Y2FeO4 [Pbca] | r²SCAN | calculated E$_{CBM}$ − E$_{VBM}$ over the mesh k-points only (may exceed the true E$_{g}$, taken as 0 if below 0.1 eV) 1.19 eV
GaIn$_{3}$Se$_{2}$Te$_{2}$ [#156] | HSEsol (remark: doubtful: the step to a band edge, which was taken from another method's bands, may not hold here) | calculated band-gap energy 0.2 eV
HfWN (hafnium tungsten nitride) [#157] | LDA | lowest optical-branch frequency at the BZ center (negative for an imaginary mode) 108.7 cm-1
β-Si3N4 [P63/m], -3% uniaxial strain along [1-100], other dimensions held | CHGNet 0.3.0 (machine-learned potential) (remark: without LO-TO splitting) | top zone-centre optical mode 997 cm-1 [measured: unstrained Si3N4 (P63/m): highest zone-centre phonon 1047 cm⁻¹ (Raman)]
Cd$_{2}$SSe, 2D slab | PBEsol (remark: without LO-TO splitting) | top zone-centre optical mode 231 cm-1
Al3AsSb2 [P3m1] | PBE | lowest optical-branch frequency at the BZ center (negative for an imaginary mode) 47.31 cm-1
Al2SiO5 [Cmcm] | HSE06@PBE | calculated lowest direct band-gap energy E$_{dir}$ 7.656 eV [measured: Al2SiO5 (Pnma): band gap 9.1 eV (single crystal, XPS valence edge plus core-level electron energy loss onset)]
CoGeNiSi [#31], -2.4% biaxial strain in the (001) plane | LDA | density of states within about 0.2 eV of the Fermi energy 0.360 states/eV per atom | E$_{strained}$ − E$_{unstrained}$ 14.56 meV atom⁻¹ | mean in-plane stress (negative in compression) -8.292 GPa
CaCu5-type Cu$_{5}$Sr [#191], -1% biaxial strain in the (0001) plane | PBEsol | mean atomic volume 15 Å3/atom [measured: unstrained Cu5Sr (P6/mmm): volume 16.21 Å³/atom (diffraction)]
LiBiPb$_{2}$O$_{6}$ (lithium bismuth lead oxide) [#123] | PBE | theoretical density 7.858 g/cm3 | nearest-neighbor distance averaged over all atoms 2.294 angstrom | lattice parameter a 4.213 angstrom | lattice parameter c 8.647 angstrom | mean distance between the lead site and the 6 closest atoms 2.156 angstrom
spinel Mg$_{2}$O$_{4}$Si | PET-OMat-S (machine-learned potential) | mean atomic volume 10 Å3/atom [measured: volume 9.36 Å³/atom (diffraction)]
HfZrC2 [P4/mmm], -3% uniaxial strain along [100] | PET-OMAD-S (machine-learned potential) | mean atomic volume 12 Å3/atom
Pb$_{6}$SeTe$_{5}$ [#164], +2% uniaxial strain along [11-20] | r²SCAN | lattice parameter a 4.588 angstrom | lattice parameter c 22.26 angstrom | theoretical density 7.926 g/cm3 | nearest-neighbor distance averaged over all atoms 3.221 angstrom | minimum first-shell distance around Se 3.116 angstrom | distance from selenium to the furthest atom in its first coordination sphere 3.151 angstrom
SSeW, 2D slab | PBE | ΔE$_{f}$ -0.7 eV atom⁻¹
HgSSeZn [#156], at 1 GPa | PBE (remark: doubtful: the gap is so narrow that the bands may be inverted) | hole effective mass m$_{h}$* harmonically averaged over directions 0.088 m_e
WMo$_{2}$ intermetallic [#69], -1.5% biaxial strain in the (001) plane | PBE | distance from tungsten to the furthest atom in its first coordination sphere 2.761 angstrom | strain component in the direction normal to (001) 1.306 %
La$_{3}$N$_{3}$O$_{4}$Ti$_{2}$ [#119], -3% biaxial strain in the (001) plane | PBEsol | lattice parameter a 3.787 angstrom | lattice parameter c 21.16 angstrom | theoretical density 6.768 g/cm3 | nearest-neighbor distance averaged over all atoms 2.127 angstrom | minimum first-shell distance around La 2.367 angstrom | distance from lanthanum to the furthest atom in its first coordination sphere 2.932 angstrom
cubic CdF$_{2}$ | r2SCAN+D3(BJ) | mean atomic volume 13 Å3/atom [measured: volume 13.03 Å³/atom (diffraction)]
MgZnO$_{2}$ (magnesium zinc oxide) [#156], -0.8% biaxial strain in the (0001) plane | PBE | hole effective mass m$_{h}$* harmonically averaged over directions 0.976 m_e | E$_{strained}$ − E$_{unstrained}$ 1.073 meV atom⁻¹ | mean in-plane stress (negative in compression) -1.651 GPa
CuVTiO4 [C2/m] | PBE+U | lattice parameter a 10.48 angstrom | lattice parameter b 6.044 angstrom | lattice parameter c 5.989 angstrom | interaxial angle β in the conventional cell 124.6 deg
CGe$_{2}$O$_{2}$ [#119], +1% biaxial strain in the (001) plane | r2SCAN+D3(BJ) | mean atomic volume 12 Å3/atom
N$_{2}$SiZn [#156] | SevenNet-l3i5 (machine-learned potential) | Voigt–Reuss–Hill shear modulus 79.76 GPa | Hill-averaged Young's modulus 208.5 GPa | stiffness matrix element C11 295.8 GPa | stiffness matrix element C12 141.2 GPa | stiffness matrix element C13 101.0 GPa | stiffness matrix element C33 341.8 GPa
AgHf$_{2}$O$_{6}$Sb [#146] | optB88-vdW (remark: doubtful: it relaxed to a cell whose proportions differ from the given one's by over 8%) | hole effective mass m$_{h}$* harmonically averaged over directions 1.405 m_e
Y2Mn3Sb3O14 [C2/m] | PBE+U | ΔE$_{f}$ -2.5 eV atom⁻¹